DFT results

SrGeV2O8 (C2/c) | HSE | optical permittivity ε_opt 3.45 | index of refraction 1.86 | birefringence 0.074 | reflectivity below the band gap 0.090 | optical polarizability 17.7 Å³ per formula unit
tetragonal LiUO2(AsO4)·4H2O (#85) | HSE | optical permittivity ε_opt 2.50 | index of refraction 1.58 | birefringence 0.053 | reflectivity below the band gap 0.051 | optical polarizability 17.6 Å³ per formula unit
rhombohedral Ba2ScWO6 (barium scandium tungsten oxide) (#166) | HSE | optical permittivity ε_opt 5.95 | index of refraction 2.44 | birefringence 0.092 | reflectivity below the band gap 0.175 | optical polarizability 20.5 Å³ per formula unit
trigonal LaCrWO6 (lanthanum chromium tungsten oxide) (#163) | HSE | optical permittivity ε_opt 4.33 | index of refraction 2.08 | birefringence 0.170 | reflectivity below the band gap 0.123 | optical polarizability 15.0 Å³ per formula unit
rhombohedral Sr2Ca(AsO4)2 (#166) | r²SCAN (remark: has imaginary modes) | optical permittivity ε_opt 3.17 | index of refraction 1.78 | birefringence 0.020 | reflectivity below the band gap 0.079 | optical polarizability 17.7 Å³ per formula unit | frequency of the highest polar LO mode 978 cm⁻¹
monoclinic cesium iron pyrophosphate (#14) | r²SCAN+U and HSE06 | optical permittivity ε_opt 2.94 | lattice contribution to the permittivity ε_latt 5.22 | index of refraction 1.71 | birefringence 0.024 | reflectivity below the band gap 0.069 | optical polarizability 14.7 Å³ per formula unit
orthorhombic CuAlTeS (#24) | r²SCAN | optical permittivity ε_opt 7.40 | lattice contribution to the permittivity ε_latt 2.02 | index of refraction 2.72 | birefringence 0.025 | reflectivity below the band gap 0.214 | optical polarizability 14.7 Å³ per formula unit
tetragonal Zn2Fe2OTe3 (#115) | HSE | optical permittivity ε_opt 7.93 | index of refraction 2.82 | birefringence 0.007 | reflectivity below the band gap 0.227 | optical polarizability 30.5 Å³ per formula unit
Hg3Te2Cl2 (I213) | HSE | optical permittivity ε_opt 6.41 | index of refraction 2.53 | birefringence 0.000 | reflectivity below the band gap 0.188 | optical polarizability 31.0 Å³ per formula unit; vs observed: refractive index 2.68 (at 700 nm, measured dispersion)
triclinic InPSeS3 (#1) | HSE | optical permittivity ε_opt 5.36 | index of refraction 2.32 | birefringence 0.094 | reflectivity below the band gap 0.157 | optical polarizability 21.2 Å³ per formula unit
orthorhombic Bi3B5O12 (#62) | HSE | optical permittivity ε_opt 3.68 | index of refraction 1.92 | birefringence 0.109 | reflectivity below the band gap 0.099 | optical polarizability 26.2 Å³ per formula unit
monoclinic AsS2 (#5) | r²SCAN and r²SCAN+rVV10 | optical permittivity ε_opt 7.21 | lattice contribution to the permittivity ε_latt 2.52 | index of refraction 2.69 | birefringence 0.720 | reflectivity below the band gap 0.209 | optical polarizability 11.3 Å³ per formula unit
SrCa2ZnSe4 (Cmcm) | r²SCAN and r²SCAN+rVV10 (remark: has imaginary modes) | optical permittivity ε_opt 5.37 | index of refraction 2.32 | birefringence 0.040 | reflectivity below the band gap 0.158 | optical polarizability 29.4 Å³ per formula unit | frequency of the highest polar LO mode 267 cm⁻¹
hexagonal NaSrAs (sodium strontium arsenide) (#189) | r²SCAN and r²SCAN+rVV10 | optical permittivity ε_opt 7.28 | lattice contribution to the permittivity ε_latt 8.11 | index of refraction 2.70 | birefringence 0.008 | reflectivity below the band gap 0.211 | optical polarizability 12.9 Å³ per formula unit
triclinic YPSe2S2 (#2) | HSE | optical permittivity ε_opt 5.32 | index of refraction 2.31 | birefringence 0.315 | reflectivity below the band gap 0.156 | optical polarizability 21.1 Å³ per formula unit
Mn2Pd3O8 (C2/m) | HSE | optical permittivity ε_opt 7.21 | index of refraction 2.69 | birefringence 0.496 | reflectivity below the band gap 0.209 | optical polarizability 24.6 Å³ per formula unit
trigonal zinc oxide (#156) | HSE | optical permittivity ε_opt 3.77 | index of refraction 1.94 | birefringence 0.006 | reflectivity below the band gap 0.102 | optical polarizability 2.70 Å³ per formula unit; vs observed: ZnO (hexagonal, P63mc): size of the birefringence 0.016 (at 589 nm); ZnO (wurtzite, P63mc): electronic permittivity 3.75; ZnO (zincite, P63mc): refractive index 2.008 (at 589 nm)
triclinic ZnSnP2O7 (#2) | HSE | optical permittivity ε_opt 2.93 | index of refraction 1.71 | birefringence 0.055 | reflectivity below the band gap 0.069 | optical polarizability 14.4 Å³ per formula unit
full-Heusler Fe2NbAl (#225) | r²SCAN | optical permittivity ε_opt 31.6 | lattice contribution to the permittivity ε_latt 25.9 | index of refraction 5.62 | birefringence 0.000 | reflectivity below the band gap 0.487 | optical polarizability 11.0 Å³ per formula unit
tetragonal Sr5Bi2OS (#123) | HSE | optical permittivity ε_opt 6.87 | index of refraction 2.62 | birefringence 0.108 | reflectivity below the band gap 0.201 | optical polarizability 44.2 Å³ per formula unit
trigonal intermetallic BaMg5Bi4 (#164) | r²SCAN and r²SCAN+rVV10 | optical permittivity ε_opt 12.5 | lattice contribution to the permittivity ε_latt 11.0 | index of refraction 3.54 | birefringence 0.131 | reflectivity below the band gap 0.313 | optical polarizability 58.1 Å³ per formula unit
aluminogermanate sodalite Li4Al3Ge3O12Cl | HSE | optical permittivity ε_opt 2.44 | index of refraction 1.56 | birefringence 0.000 | reflectivity below the band gap 0.048 | optical polarizability 24.6 Å³ per formula unit
triclinic copper tungstate | PBEsol+U | optical permittivity ε_opt 5.93 | lattice contribution to the permittivity ε_latt 11.3 | index of refraction 2.44 | birefringence 0.394 | reflectivity below the band gap 0.175 | optical polarizability 9.91 Å³ per formula unit; vs observed: electronic permittivity 4.5 (along c, fit to index dispersion from interference fringes)
Ba6Nb2O11 (P1) | HSE | optical permittivity ε_opt 3.83 | index of refraction 1.96 | birefringence 0.025 | reflectivity below the band gap 0.105 | optical polarizability 38.9 Å³ per formula unit
rhombohedral SnTa(PO4)3 (#161) | r²SCAN (remark: has imaginary modes) | optical permittivity ε_opt 2.85 | index of refraction 1.69 | birefringence 0.022 | reflectivity below the band gap 0.066 | optical polarizability 22.2 Å³ per formula unit | frequency of the highest polar LO mode 1267 cm⁻¹
monoclinic Ca4MnFe3O10 (calcium manganese iron oxide) (#14) | HSE | optical permittivity ε_opt 4.34 | index of refraction 2.08 | birefringence 0.063 | reflectivity below the band gap 0.123 | optical polarizability 28.0 Å³ per formula unit
trigonal Ba5Ir2O9 (barium iridium oxide) (#150) | HSE | optical permittivity ε_opt 4.71 | index of refraction 2.17 | birefringence 0.387 | reflectivity below the band gap 0.136 | optical polarizability 35.0 Å³ per formula unit
CaSeO4 (I41/a) | r²SCAN | optical permittivity ε_opt 3.11 | lattice contribution to the permittivity ε_latt 6.52 | index of refraction 1.76 | birefringence 0.023 | reflectivity below the band gap 0.076 | optical polarizability 7.32 Å³ per formula unit
rhombohedral Rb6OBr4 (#167) | r²SCAN and r²SCAN+rVV10 | optical permittivity ε_opt 2.61 | lattice contribution to the permittivity ε_latt 2.83 | index of refraction 1.62 | birefringence 0.007 | reflectivity below the band gap 0.055 | optical polarizability 32.8 Å³ per formula unit
tetragonal strontium orthostannate (#138) | r²SCAN | optical permittivity ε_opt 3.64 | lattice contribution to the permittivity ε_latt 10.8 | index of refraction 1.91 | birefringence 0.004 | reflectivity below the band gap 0.097 | optical polarizability 11.6 Å³ per formula unit
rhombohedral Sr3LaMn2Ti2O12 (#166) | r²SCAN+U and HSE06 (remark: has imaginary modes) | optical permittivity ε_opt 7.16 | index of refraction 2.68 | birefringence 0.038 | reflectivity below the band gap 0.208 | optical polarizability 37.7 Å³ per formula unit | frequency of the highest polar LO mode 835 cm⁻¹
orthorhombic Sr3Cu2O5 (strontium copper oxide) (#71) | HSE | optical permittivity ε_opt 4.42 | index of refraction 2.10 | birefringence 0.381 | reflectivity below the band gap 0.126 | optical polarizability 17.7 Å³ per formula unit